Calculated properties

| crystal | symmetry | system | functional | result | measured |
|---|---|---|---|---|---|
| Cr2VBO6 | Pnma, #62 | - | HSE06 | calculated minimum direct band gap 2.92 eV | - |
| ThTaN3 | Pmn2_1, #31 | - | GGA-PBEsol | total magnetic moment per atom 0.00 μ_B/atom | - |
| LaNi2Rh3 | P6/mmm, #191 | - | r²SCAN | transport spin polarization (negative if minority spins dominate) 0.00 %; smallest principal value of the plasma frequency tensor 4.33 eV; max. eigenvalue of the ω_p tensor 4.84 eV; ρλ figure of merit 9.2 10⁻¹⁶ Ω m²; resistivity–mean free path product along the most favorable axis 9.1 10⁻¹⁶ Ω m²; resistivity × electron MFP, worst axis 9.6 10⁻¹⁶ Ω m² | - |
| In8Ga6AlMoF32 | P2/m, #10 | - | HSE06 | calculated energy gap 3.35 eV | - |
| ordered AlSb0.5As0.5 | Pmn2_1, #31 | - | HSE06 | calculated minimum direct band gap 1.35 eV; bandgap calculated with spin–orbit coupling (SOC) 1.27 eV | - |
| Zr5Sn4 | P6_3/mcm, #193 | - | r²SCAN | average surface energy γ_avg of the Wulff particle 1.42 J/m2; dominant facet family's share of the equilibrium crystal shape (ECS) area 51 %; flatness of the Wulff construction 1.09; elongation of the equilibrium morphology 1; Wulff shape sphericity Ψ 0.95; formation energy at a particle size of 5 nm -0.400 eV atom⁻¹ | - |
| ScFe3Si2 | P6/mmm, #191 | - | r²SCAN | mass density 5.54 g/cm^3; E_compound − E_competing phases 6 meV/atom; cohesive energy (E_coh) 5.03 eV atom⁻¹; DOS(E_F) 0.17 per eV per atom | - |
| La3Fe4Si2B2I | I-4m2, #119 | nonmagnetic calculation | r²SCAN | cell volume per atom 19.2 A^3/atom | - |
| Na2Ta5N8 | P2/c | - | r²SCAN | calculated energy gap 0.00 eV | - |
| LiBeSb | P4/nmm | - | r²SCAN | total magnetic moment per atom 0.00 μ_B/atom | - |
| Nb3Cd | C2/m | - | r²SCAN | formation energy from the elements 0.03 eV atom⁻¹ | - |
| chalcopyrite ZnSiP2 | I-42d, #122 | - | HSE06 | calculated energy gap 1.96 eV | band gap = 2.13 eV (77 K, pseudodirect, possibly indirect or defect-related; E perpendicular to c, absorption) |
| Sn2SbTe | R3m, #160 | - | r2SCAN+rVV10 | B_0 34 GPa | - |
| UHf3C4 | I-43m, #217 | (100) facet | RPBE | RPBE adsorption energy of N -0.66 eV | - |
| wurtzite BP | - | - | r²SCAN | cell volume per atom 11.7 A^3/atom | BP (F-43m): volume = 11.77 Å³/atom (diffraction) |
| AcNi2B2 | I4/mmm, #139 | - | GGA-PBEsol | B_0 122 GPa | - |
| BiAlO3 | R-3, #148 | (0001) facet | band alignment in G0W0 (on r2SCAN's bands) | ionisation energy of the most stable surface (G₀W₀) 5.83 eV; electron affinity χ at the G_0W_0 level 0.99 eV | - |
| KNb8O14 | P63/mmc | - | r²SCAN | total magnetic moment per atom 0.00 μ_B/atom | - |
| Ba6Fe7O16Cl | I-42d, #122 | - | r2SCAN+U+rVV10 | cell volume per atom 18.7 A^3/atom | - |
| LiAs5O12 | Pm, #6 | - | HSE06 | calculated energy gap 4.39 eV | - |
| MnTa2O6 | P4_2/mnm, #136 | - | HSE06 | calculated energy gap 3.27 eV | - |
| Zr3Fe3SiP2 | P-62m, #189 | nonmagnetic calculation | r²SCAN | calculated energy gap 0.00 eV | - |
| TlCaF5·H2O | Cm | - | r2SCAN+rVV10 | mass density 4.87 g/cm^3; E_compound − E_competing phases 48 meV/atom; cohesive energy (E_coh) 4.04 eV atom⁻¹ | - |
| Ti2SnN | Cmcm, #63 | - | r²SCAN | mass density 5.86 g/cm^3; E_compound − E_competing phases 104 meV/atom; cohesive energy (E_coh) 5.42 eV atom⁻¹; DOS(E_F) 0.70 per eV per atom | - |
| NiGeTeO6 | P-31c, #163 | - | r2SCAN+U | mass density 6.19 g/cm^3; E_compound − E_competing phases 18 meV/atom | - |
| MoGaAl | Cmcm, #63 | (151) facet | r²SCAN | specific surface energy 2.03 J/m2 | - |
| WRu2Ir | Cmcm, #63 | (110) facet | r²SCAN | work function 4.97 eV | - |
| PdSe2O5 | C2/c | (110) surface | r2SCAN+rVV10 | specific surface energy 0.30 J/m2 | - |
| MgSO4 | I4_1/amd, #141 | (100) facet | r²SCAN | specific surface energy 0.37 J/m2 | - |
| rutile-type RuO2 | - | - | r²SCAN | site magnetic moment (max.) 0.75 μ_B; magnetization 0.00 T; absolute value of the spin polarization at E_F 0.00 %; E(lowest non-FM order) − E(FM) -30.5 meV per magnetic atom | - |
| BaZnO2 | Cmcm, #63 | - | HSE06 | calculated minimum direct band gap 3.88 eV; mass density 6.28 g/cm^3; E_compound − E_competing phases 20 meV/atom | - |
| Cu3Ga3Te4Se2 | C2, #5 | - | r2SCAN+rVV10 | mass density 5.90 g/cm^3; E_compound − E_competing phases 17 meV/atom; cohesive energy (E_coh) 3.46 eV atom⁻¹ | - |